Calculated properties

r²SCAN run on Cs2PbCl2Br2 (I4/mmm) finished: cell parameter a = 5.659 Å, unit-cell parameter c = 18.16 Å, ρ = 4.019 g/cm^3, mean NN distance = 3.099 Å
GGA-PBEsol run on CaZrGeO5 (P-1, #2) finished: static k value = 17.1
BEEF-vdW run on Mg2NbAg3 (P4/mmm) finished: calculated band gap = 0.00 eV
GGA-PBEsol run on ordered In0.75Al0.25P (Amm2, #38) finished: calculated lowest direct band-gap energy E_dir = 1.052 eV; vs measured: In0.75Al0.25P (alloy, P63mc): band gap = 2.05 eV (nanostructure, 300 K, cathodoluminescence)
r²SCAN run on Hf2CSb (P63/mmc, #194) finished: heat of formation = -0.86 eV/atom
PET-MAD-S 1.6 (machine-learned potential) run on Ni2CuSn (I4/mmm, #139), biaxially strained by +1% in the (001) plane finished: mean atomic volume = 12.9 Å³/atom; vs measured: unstrained Ni2CuSn (Fm-3m): volume = 13.05 Å³/atom (diffraction)
HISS run on Co3NiF4Br4 (Cm, #8) finished: calculated band gap = 4.40 eV
HSE run on Rb5AuI4 (I4/mmm, #139), biaxially strained by +0.5% in the (001) plane finished: calculated lowest direct band-gap energy E_dir = 3.526 eV